First-principles data

formula, space group, system, method, result, lab value
Al₅NP₄, Imm2, -1.6% uniaxial strain along [010], PBE, calculated smallest direct gap 0.650 eV, -
hcp Co, P63/mmc, -, PBEsol, density of states within about 0.2 eV of the Fermi level 0.848 states/eV per atom; mean Fermi velocity 3.742 10⁵ m/s; spin polarisation near the Fermi level -61.11 %; largest spin moment on one atom 1.564 μB, "ordered moment = 1.71 μB (powder, for Co)"